Calculated properties

## GdMo2SbO9 [#15]
DFT-r2SCAN results
Js: 0.39 T

## BaCrO4 [Pnma]
DFT-r2SCAN results
EFG Vzz (Ba): 8.79 ×10²¹ V/m²
Ba quadrupolar asymmetry parameter ηQ: 0.47
absolute value of the nuclear quadrupole coupling constant of barium: 50.2 MHz
highest nuclear quadrupole resonance frequency of barium: 26.0 MHz
EFG Vzz (Cr): -1.53 ×10²¹ V/m²
Cr quadrupolar asymmetry parameter ηQ: 0.21
experiment: field gradient asymmetry = 0.16 (for Cr, at room temperature, by nuclear magnetic resonance, on a powder)

## Mg8Ag6Sn [R-3]
DFT-r2SCAN results
nearest-neighbour Mg–Ag distance: 2.77 Å
nearest-neighbour Ag–Sn distance: 2.86 Å

## ZrCoAl3 [Pnma]
DFT-r2SCAN results
bare intraband plasma frequency ħω_p: 3.03 eV
lowest principal unscreened plasma frequency: 2.05 eV
lowest plasmon energy ħω_pl: 16.97 eV
solar absorptivity of the opaque material: 48 %
visible light transmittance of a 10 nm film: 27 %
hyperbolic spectral bandwidth Δ(ħω): 0.00 eV

## KLi2Cu3As2 [R-3m]
DFT-HSE06 results
calculated E_gap: 0.82 eV

## ordered NiIn0.5Al0.5 [#123]
DFT-r2SCAN results
remark: metallic, and in good metals electrons carry most of the heat
K/G: 2.44
longitudinal speed of sound: 5.42 km s⁻¹
S-wave velocity VS: 2.79 km s⁻¹
average sound speed v_avg: 3.12 km s⁻¹
Debye temperature (ΘD): 391 K
minimum lattice thermal conductivity: 1.1 W m-1 K-1

## NiPtF6 [P-31c]
r2SCAN+U results
nearest-neighbour Pt–F distance: 1.95 Å
nearest-neighbour Ni–F distance: 2.00 Å

## SrCaVF6 [#163]
r2SCAN+U results
net magnetization: 0.33 μ_B/atom